Formula; Symmetry; Case; measured; Functional; Remark; Result
Hf3Cr2In3; Immm; -; -; DFT-r2SCAN; not the ground state; "average DOS within approximately ±0.2 eV of the Fermi level 0.559 states/eV per atom; spin polarisation of the electronic states near the Fermi level -14.51 %; shear modulus (VRH average) 50.00 GPa; E_VRH 127.9 GPa; largest on-site spin moment 3.193 μB; isotropic Poisson ratio (VRH) 0.280"
GaB3N3As; P3m1; -; -; SevenNet-l3i5 (machine-learned potential); -; formation energy -0.17 eV atom⁻¹
Fr2PdH4; I4/mmm; -; -; DFT-r2SCAN; -; "elastic tensor component C33 24.64 GPa; elastic tensor component C44 5.29 GPa; isotropic Poisson ratio (VRH) 0.330; longitudinal wave velocity of the polycrystalline aggregate 1.885 km s⁻¹; polycrystalline transverse sound velocity 0.950 km s⁻¹; elastic-constant Debye temperature TD 107.0 K"
SrAlB2O6; R-3; pressurized to 2 GPa; -; DFT-r2SCAN; -; average DOS within approximately ±0.2 eV of the Fermi level 0.770 states/eV per atom
NbWAl2Rh2; Imm2; -; -; RPA@r2SCAN; -; formation energy -0.41 eV atom⁻¹
Na2InGaTe4; Pmm2; -; -; PBE0; -; computed band gap 1.91 eV
SrB6; Pm-3m; -; -; DFT-r2SCAN; -; volume per atom 10.5 Å3/atom
W2NbGe2; P4/mbm; -; -; DFT-HSE06; -; computed band gap 0.00 eV
AgCu3Se2; C2/m; -; -; MACE-MPA-0 (machine-learned potential); -; lowest zone-centre optic mode frequency (negative when imaginary) 33.98 cm⁻¹
Nb2VMo; P4/mmm; -; -; DFT-r2SCAN; -; incompressibility 200 GPa
CsAgO2; Pmmm; -; -; DFT-HSE06; -; volume per atom 19.9 Å3/atom
indium antimonide; Cmcm; (010) plane strained biaxially by +0.5%; unstrained InSb (F-43m): volume = 33.85 Å³/atom (diffraction); DFT-r2SCAN; -; volume per atom 29.0 Å3/atom